Simulation summary

In2NS (space group R-3m, no. 166)
functional: DFT-PBE
mass density: 6.588 g/cc
average nearest-neighbor distance: 2.523 Å
a: 3.624 Å
cell parameter along the c axis: 18.33 Å
average nearest-neighbor distance at the 6-coordinate S site: 2.750 Å

cubic CaF2, uniaxial [001] strain of +2%
functional: DFT-PBEsol
mass density: 3.209 g/cc
average nearest-neighbor distance: 2.359 Å
minimum first-shell distance around F: 2.359 Å
first-shell F bond distance (max.): 2.359 Å
mean ε_trans: -0.437 %
experimental value: unstrained CaF2 (fluorite, Fm-3m): density = 3.1 g/cm³ (specific gravity of mineral)

galena (PbS), uniaxial [001] strain of +1.5%
functional: DFT-PBEsol
mass density: 7.628 g/cc
average nearest-neighbor distance: 2.948 Å
minimum first-shell distance around S: 2.948 Å
first-shell S bond distance (max.): 2.997 Å
mean ε_trans: -0.142 %
experimental value: unstrained PbS (Fm-3m): density = 7.5 g/cm³ (300 K)

MgNb2O6 (space group Cmmm, no. 65)
functional: DFT-PBEsol
mass density: 4.950 g/cc
average nearest-neighbor distance: 1.944 Å
a: 6.599 Å
b-axis lattice constant: 6.721 Å
cell parameter along the c axis: 9.260 Å
experimental value: MgNb2O6 (magnocolumbite, Pbcn): density = 4.99 g/cm³

Ti3C2Ge MAX phase
functional: DFT-PBE
mass density: 5.371 g/cc
average nearest-neighbor distance: 2.221 Å
a: 3.096 Å
cell parameter along the c axis: 17.90 Å
average nearest-neighbor distance at the 6-coordinate Ge site: 2.765 Å
experimental value: density = 5.55 g/cm³, a = 3.084, c = 17.8 Å (powder, energy-dispersive XRD)

W2NbSi6 (space group C2/m, no. 12)
functional: DFT-PBE
mass density: 8.283 g/cc
average nearest-neighbor distance: 2.641 Å
a: 8.610 Å
b-axis lattice constant: 3.241 Å
cell parameter along the c axis: 9.757 Å
conventional unit cell angle β: 112.1 degrees

PdS (space group P42/mmc)
functional: DFT-PBE
mass density: 5.970 g/cc
average nearest-neighbor distance: 2.344 Å
a: 3.540 Å
cell parameter along the c axis: 6.148 Å
average nearest-neighbor distance at the 4-coordinate Pd site: 2.344 Å
experimental value: PdS (tetragonal, P42/m): density = 6.7 g/cm³ (298 K)

rock-salt NaBr
functional: DFT-r2SCAN
mass density: 3.264 g/cc
average nearest-neighbor distance: 2.969 Å
a: 5.938 Å
average nearest-neighbor distance at the 6-coordinate Na site: 2.969 Å
experimental value: density = 3.203 g/cm³ (rock salt, 298 K, X-ray density), a = 5.95 Å (rock salt, X-ray diffraction)